Computed values

compound	symmetry	system	theory	remark	result	measured
Ag2ScAlO4	P2/c	2 + 2 superlattice	DFT-LDA	-	hole effective mass (harmonic mean over directions) 1.705 m0	-
AgCuAuInBi2	Pmm2	1 + 1 superlattice	PBEsol+D3	-	D(E) averaged from about 0.4 eV below to about 0.4 eV above EF 0.354 states/eV per atom	-
Fe₄Mn₂SiSn	P4/mmm	1 + 1 superlattice	DFT (PBEsol)	-	D(E) averaged from about 0.4 eV below to about 0.4 eV above EF 0.887 states/eV per atom; largest local spin magnetic moment μ_spin 2.916 Bohr magnetons; magnetocrystalline anisotropy energy (positive for an easy axis) -0.036 meV per atom; magnetocrystalline anisotropy energy density (positive for an easy axis) -0.501 MJ/m³; orbital moment of the most magnetic element 0.012 Bohr magnetons	-
AsGa₄P₂Sb	Cm	1 + 1 superlattice	PET-OMAD-S (machine-learned potential)	-	bulk modulus B0 65 GPa	-
CdZr₃	I4/mmm	-	r2SCAN meta-GGA	-	cell volume per atom 22.1 Å^3/atom	-
BaSrMgZnSi2	Pm	2 + 2 superlattice	r2SCAN meta-GGA	-	density ρ 3.978 g cm⁻³; mean nearest-neighbour distance 2.889 angstrom; lattice parameter a 7.626 angstrom; lattice parameter b 4.499 angstrom; lattice constant c 9.024 angstrom; β angle of the conventional unit cell 90.07 °	-
FPbSbZn	P4/nmm	-	DFT (PBEsol)	-	D(E) averaged from about 0.4 eV below to about 0.4 eV above EF 0.187 states/eV per atom	-
Zr3Au2In	P4/mmm	-	BEEF-vdW	-	enthalpy of formation -0.39 eV per atom	-
chalcopyrite zinc silicon arsenide	-	-	r2SCAN meta-GGA	doubtful	effective mass of electrons 0.35 m0	-
Cr₂Hf	Fd3̄m	-	HSE06 hybrid DFT	-	enthalpy of formation 0.69 eV per atom	-
NiPdPt₂Si₂	P3m1	-	vdW-DF-C09	-	calculated energy gap 0.00 eV	-
Pb2Cd2S3Se	R3m	-	HSE06 hybrid DFT	-	enthalpy of formation -0.57 eV per atom	-
Co4CuAg	P4/mmm	1 + 1 superlattice	WC	-	net magnetic moment μ 1.04 Bohr magnetons per atom	-
Co2V2Se3S3	P-1	2 + 2 superlattice	optPBE-vdW	-	D(E) averaged from about 0.4 eV below to about 0.4 eV above EF 0.670 states/eV per atom	-
Ag₂Au	P3̄m1	-	r2SCAN meta-GGA	-	calculated energy gap 0.00 eV	-
ZrSnSi2O8	P2/c	2 + 2 superlattice	DFT (PBEsol)	-	hole effective mass (harmonic mean over directions) 2.758 m0; median of the optical transition energies 9.271 eV	-
chalcopyrite CuAlSe2	I-42d	-	PET-OMAD-S (machine-learned potential)	-	cell volume per atom 21.3 Å^3/atom	volume = 21.54 Å³/atom (diffraction)
AgCuMg₄Ru₂	P4/mmm	1 + 1 superlattice	r2SCAN meta-GGA	-	D(E) averaged from about 0.4 eV below to about 0.4 eV above EF 0.451 states/eV per atom	-
AlInMn₂	P4/mmm	-	DFT (PBEsol)	-	lattice parameter a 3.957 angstrom; lattice constant c 3.728 angstrom; density ρ 7.158 g cm⁻³; mean nearest-neighbour distance 2.718 angstrom; mean interatomic distance between indium and its 12 nearest neighbouring atoms 2.745 angstrom	-
Br₂H₂Se₂TiZr	R3m	2 + 2 superlattice	HSE06+D3	-	density ρ 5.287 g cm⁻³; mean nearest-neighbour distance 2.337 angstrom; lattice parameter a 3.478 angstrom; lattice constant c 82.53 angstrom; mean interatomic distance between titanium and its 3 nearest neighbouring atoms 2.008 angstrom; mean interatomic distance between zirconium and its 3 nearest neighbouring atoms 2.010 angstrom	-
HgCdSSe	R3m	-	DFT (PBEsol)	-	enthalpy of formation -0.38 eV per atom	-
Cd₄SeTe₃	R3m	-	CAM-B3LYP	-	calculated energy gap 3.61 eV	-
Hf3Nb3Si2	R-3	2 + 2 superlattice	MVS	-	D(E) averaged from about 0.4 eV below to about 0.4 eV above EF 0.881 states/eV per atom	-
Ca₂Ga₄GeSn	Cmmm	-	r2SCAN+D3(BJ)	-	calculated energy gap 0.00 eV	-
Ba₂BiH₂Mg₂Sb	P4mm	1 + 1 superlattice	HSE06 hybrid DFT	-	cell volume per atom 26.1 Å^3/atom	-
CdPbZr₆	P4/mmm	1 + 1 superlattice	PET-MAD-S 1.6 (machine-learned potential)	-	cell volume per atom 22.6 Å^3/atom	-
InN₂Sc	Cmmm	1 + 1 superlattice	HSE06 hybrid DFT	-	calculated energy gap 2.50 eV	-
BiCoIn₂La	P4/mmm	-	PET-OMat-S (machine-learned potential)	-	cell volume per atom 26.2 Å^3/atom	-
AlCd₄GaMg₂	Amm2	1 + 1 superlattice	r2SCAN meta-GGA	doubtful: the cells may differ in a second way, such as a distortion that only some of them made, so their differences needn't come from the stated change	D(E) averaged from about 0.4 eV below to about 0.4 eV above EF 0.283 states/eV per atom	-
CaHMgSb	P6̄m2	-	HSE06 hybrid DFT	-	enthalpy of formation -0.63 eV per atom	-
Co8FeAg	P2/m	1 + 1 superlattice	r2SCAN meta-GGA	-	D(E) averaged from about 0.4 eV below to about 0.4 eV above EF 0.716 states/eV per atom; spin polarization near the Fermi level -63.87 %; largest local spin magnetic moment μ_spin 2.999 Bohr magnetons	-
Al₂Co₂GeSi	P4mm	1 + 1 superlattice	PET-OMat-S (machine-learned potential)	-	Voigt–Reuss–Hill shear modulus 68.82 GPa; E_VRH 176.6 GPa; highest Γ-point phonon frequency of the simulation cell 402.0 cm-1; Poisson's ratio νH in the Hill approximation 0.283; polycrystalline P-wave velocity 6.456 km/s; transverse sound velocity vt of the polycrystalline aggregate 3.553 km/s	-